First-principles data

[r2SCAN+rVV10] inverse perovskite Ba3PbO: volume = 32.4 Å³/atom; vs observed: volume 32.54 Å³/atom (diffraction)